DFT results

[SevenNet-0+D3(BJ) (machine-learned potential)] ordered CdS₀.₅Se₀.₅ in No. 160, (0001) biaxial strain, ε = +0.5%: cell volume per atom = 27.1 Å³ per atom
[DFT (PBEsol)] AlTi₃N₄ in No. 221: density ρ = 5.148 g cm⁻³, mean distance to the closest neighbouring atom = 2.091 Å, cell length a = 4.181 Å, average of the 6 shortest interatomic distances from the Ti site = 2.091 Å
[DFT (PBE)] Ni3Pd in Fm-3m: magnetization M = 0.57 μB/atom; vs measured: Ni0.75Pd0.25 (alloy, Fm-3m): saturation moment per atom 0.59 μB
[HSE06@PBE] Ba3CaMg2B3O9F3 in R3: calculated band gap = 5.63 eV
[DFT (PBEsol)] ordered Ta₀.₁₂₅Nb₀.₈₇₅N in No. 42: formation energy = -1.38 eV per atom
[PET-MAD-S 1.6 (machine-learned potential)] ZrSiO₄ in No. 216: lowest zone-center optical phonon frequency (negative if imaginary) = -31.10 cm^-1
[DFT (r2SCAN)] ZrSi₃O₈ in No. 42: cell volume per atom = 20.5 Å³ per atom
[DFT (PBE)] tetragonal BaO2 in I4/mmm, +1.8% shear strain between [001] and [100] (remark: without LO-TO splitting): maximum zone-center phonon frequency (no LO-TO splitting) = 880 cm^-1; vs measured: unstrained BaO2 (I4/mmm): highest zone-centre phonon 843 cm⁻¹ (powder, Raman)